- TiSiO4 (titanium orthosilicate) [#3], +1.5% shear strain between [100] and [001]: WC (remark: doubtful) hole mass (harmonic mean over directions) 2.157 m_e
- β-Ag2Te [P21/c], -3% biaxial strain in the (010) plane: MACE-MPA-0 (machine-learned potential) energy relative to the unstrained cell 11.52 meV/atom, mean in-plane stress, positive in tension -2.698 GPa
- titanium dioxide(B) [#12], +1.5% biaxial strain in the (001) plane: GGA-PBEsol longest distance from Ti to its first shell of neighbours 2.137 Å, strain normal to the (001) plane -1.080 %
- CdNi5O8 [#1]: PBE+U magnetic moment 0.14 μB per atom
- AlTiPr2O6 [#148], +1% uniaxial strain along [0001], other dimensions held: GGA-PBE magnetic moment 0.50 μB per atom
- AlGaIn2As4 [#160], on the lattice of In2GaAlP4: GGA-PBE hole mass (harmonic mean over directions) 0.098 m_e
- RbOH (rubidium hydroxide) [#63], +2% biaxial strain in the (001) plane: PET-OMat-S+D3(BJ) (machine-learned potential) volume 17.5 Å³ per atom
- YScO3 [#161]: GGA-PBEsol (remark: doubtful) hole mass (harmonic mean over directions) 1.823 m_e
- PdCoRu2 [#123]: DFT-LDA density of states within about 0.2 eV of the Fermi level 1.449 states/eV per atom, mean Fermi velocity 3.177 10⁵ m/s, spin polarisation near the Fermi level -4.67 %, largest spin moment on one atom 0.916 μB
- Cu3Au-type Pt3Ti, +2.4% biaxial strain in the (001) plane, other dimensions held: MEAM (force field) (remark: without LO-TO splitting) highest zone-center phonon 280 cm⁻¹
- Mn3NCl3 [Pm-3m]: PW91+U volume 18.3 Å³ per atom
- η-Hf3N2, -2% uniaxial strain along [0001]: GGA-PBEsol density of states within about 0.2 eV of the Fermi level 0.312 states/eV per atom
- SnPbTi2O6 [#148]: rSCAN formation energy -2.34 eV per atom
- rocksalt lanthanum nitride: GGA-PBE bulk modulus 123 GPa; vs experiment: bulk modulus = 135.5 GPa (powder, high-pressure XRD)
- Al4HfTiO10 [Amm2], -1.2% biaxial strain in the (001) plane: r²SCAN theoretical smallest direct gap 3.759 eV
- WS3 (tungsten trisulfide) [#191]: PBE+D3(BJ) density 4.243 g/cm³, mean distance to the nearest neighbour 2.330 Å, lattice constant a 9.039 Å, lattice constant c 4.646 Å, shortest distance from W to another atom 2.323 Å
- HfZrO4 [P21/c]: HSE06@PBE theoretical band gap 5.70 eV
- TiZrBa2O6 [#99], -3% biaxial strain in the (110) plane: rigid-ion Morse (force field) (remark: doubtful) volume 13.3 Å³ per atom
- cubic Na3SbSe4 [I-43m], -1.2% biaxial strain in the (001) plane: PBE+D3(BJ) theoretical band gap 0.79 eV
- C (carbon) [#166], +1% uniaxial strain along [11-20]: GFN1-xTB (tight binding) theoretical band gap 0.00 eV; vs experiment: unstrained C (phase not stated): band gap = 5.5 eV (indirect)
- cubic perovskite cesium cadmium fluoride, +2% biaxial strain in the (001) plane, other dimensions held: GGA-PBEsol (remark: doubtful) hole mass (harmonic mean over directions) 0.994 m_e
- LuYMg8Rb2Sb8 [#12], +2% biaxial strain in the (001) plane: GGA-PBEsol lattice constant a 15.53 Å, lattice constant b 9.502 Å, lattice constant c 11.14 Å, density 4.480 g/cm³, mean distance to the nearest neighbour 2.925 Å, shortest distance from Mg to its first shell of neighbours 2.807 Å
- Mo3W2NbC6 [#156], +4.5% uniaxial strain along [11-20]: GGA-PBEsol density of states within about 0.4 eV of the Fermi level 0.294 states/eV per atom
- Ti5S8 [#12], +2.4% biaxial strain in the (001) plane: r²SCAN density of states within about 0.4 eV of the Fermi level 0.577 states/eV per atom, energy relative to the unstrained cell 9.177 meV/atom, mean in-plane stress, positive in tension 3.486 GPa
- AgTlZn2H6 [P4/mmm], at 5 GPa: DFT-LDA theoretical band gap 0.00 eV
- NbAs (niobium arsenide) [#109], +1% biaxial strain in the (110) plane: GGA-PBEsol volume 17.4 Å³ per atom; vs experiment: unstrained NbAs (I41md): volume = 17.39 Å³/atom (diffraction)
- TlGaTe2 (thallium gallium telluride) [#140]: r²SCAN formation energy -0.46 eV per atom
- TaBiCs4Cl12 [#166], -0.5% biaxial strain in the (0001) plane: r²SCAN+D3(BJ)-ATM volume 31.9 Å³ per atom
- TaTiHfN3 [#164]: r²SCAN density of states within about 0.4 eV of the Fermi level 0.385 states/eV per atom
- HfTiCrN3 [#107], +4.5% shear strain between [110] and [001]: GGA-PBE density of states within about 0.2 eV of the Fermi level 0.379 states/eV per atom, spin polarisation near the Fermi level -1.11 %, largest spin moment on one atom 2.645 μB, energy relative to the unstrained cell 8.082 meV/atom, shear stress 5.665 GPa
- MoCoTa [#156]: AM05 density of states within about 0.2 eV of the Fermi level 1.160 states/eV per atom, mean Fermi velocity 2.938 10⁵ m/s, spin polarisation near the Fermi level -6.48 %, largest spin moment on one atom 1.468 μB
- CdHgSSe [P3m1], +2% biaxial strain in the (0001) plane, other dimensions held: MACE-MPA-0 (machine-learned potential) energy relative to the unstrained cell 6.645 meV/atom, mean in-plane stress, positive in tension 1.784 GPa